Computed values

Ta₂Se (C2/m)
functional: r2SCAN
remark: metallic, and in good metals electrons carry most of the heat
κ_e (Wiedemann–Franz, 300 K): 8.3 W/mK
bulk-to-shear modulus ratio: 2.07
longitudinal speed of sound: 4.22 km/s
transverse speed of sound: 2.29 km/s
average elastic wave velocity v_m: 2.56 km/s
T_Debye: 288 K
lower limit of lattice thermal conductivity: 0.70 W/mK
measured: Ta2Se (layered tetragonal, tP6, P4/nmm): Debye temperature = 271 K (ceramic, calorimetric, heat capacity)

MnPdTe (F-43m)
functional: r2SCAN
K_0: 90 GPa

Th2OsPt3Si4 (P-4m2)
functional: r2SCAN
Th 6d partial density of states at the Fermi level per eV per Th atom: 0.42
Th 5f partial density of states at the Fermi level per eV per Th atom: 0.23
Os 5d partial density of states at the Fermi level per eV per Os atom: 0.27
Pt 5d partial density of states at the Fermi level per eV per Pt atom: 0.096
Si 3p partial density of states at the Fermi level per eV per Si atom: 0.18

Ca3Ta3NbN8 (R-3m)
functional: r2SCAN
ρ × λ (worst axis): 28.2 ×10⁻¹⁶ Ω m²

Rb₂UAs₂S₆ (C2/m)
functional: r2SCAN+rVV10
formation enthalpy: -0.96 eV per atom

CuMgV₂O₇ (P2/c)
functional: r2SCAN
d_NN(V–O): 1.65 Å
d_NN(Cu–O): 1.90 Å
d_NN(Mg–O): 2.02 Å

TaPdSe₅ (Cmcm)
functional: r2SCAN+rVV10
d_NN(Pd–Se): 2.50 Å
d_NN(Ta–Se): 2.62 Å

Ti3NbIr (P-1)
functional: r2SCAN
d_NN(Ti–Ir): 2.60 Å
d_NN(Ti–Nb): 2.71 Å

Cu₂Si (Cm)
functional: r2SCAN
hyperbolic bandwidth: 0.00 eV
interband ε_2 averaged over 800–2500 nm: 54

Y₂Cu₂In₃ (C2/m)
functional: r2SCAN
Bader volume averaged over Y sites: 17.3 Å³
Bader volume averaged over Cu sites: 19.7 Å³
Bader volume averaged over In sites: 25.2 Å³

CaAgAlF₆ (P-31c)
functional: r2SCAN
EFG tensor eigenvalue V_zz for Ag: 4.82 ×10²¹ V/m²
quadrupole asymmetry parameter for silver: 0.00
EFG tensor eigenvalue V_zz for Ca: 1.84 ×10²¹ V/m²
quadrupole asymmetry parameter for calcium: 0.00
absolute value of eQV_zz/h at the calcium nucleus: 1.81 MHz
highest pure quadrupole resonance frequency of calcium: 0.389 MHz

Fe₂Pd₃Ag (P4/mmm)
functional: r2SCAN
imaginary dielectric function ε_2 (interband only) at 0.5 eV: 35
imaginary dielectric function ε_2 (interband only) at 0.75 eV: 29
imaginary dielectric function ε_2 (interband only) at 1 eV: 26
imaginary dielectric function ε_2 (interband only) at 1.25 eV: 21
imaginary dielectric function ε_2 (interband only) at 1.5 eV: 20
imaginary dielectric function ε_2 (interband only) at 2 eV: 21

Cu₃Al₂(SeO₃)₆ (P2₁/c)
functional: r2SCAN+U
n(Cu 3d) per atom summed over filled states: 9.2
centre of gravity of the occupied Cu 3d states with respect to the top of the valence band: -3.59 eV
n(Al 3p) per atom summed over filled states: 0.8
centre of gravity of the occupied Al 3p states with respect to the top of the valence band: -5.03 eV
n(Se 4p) per atom summed over filled states: 2.1
centre of gravity of the occupied Se 4p states with respect to the top of the valence band: -5.13 eV

NaScF₄ (P3₁)
functional: r2SCAN
modulus of rigidity: 34.5 GPa
Young's modulus E: 88.2 GPa
Poisson's ratio σ: 0.28
ρ_calc: 3.21 g/cm³
incompressibility K: 65.7 GPa
universal anisotropy index (5G_V/G_R + K_V/K_R − 6): 0.02

Ru₅Si₃ (Pbam)
functional: r2SCAN
imaginary dielectric function ε_2 (interband only) at 3 eV: 19
imaginary dielectric function ε_2 (interband only) at 5 eV: 9.8

Y₂S₃ (C2/c)
functional: r2SCAN+rVV10
d_NN(Y–S): 2.68 Å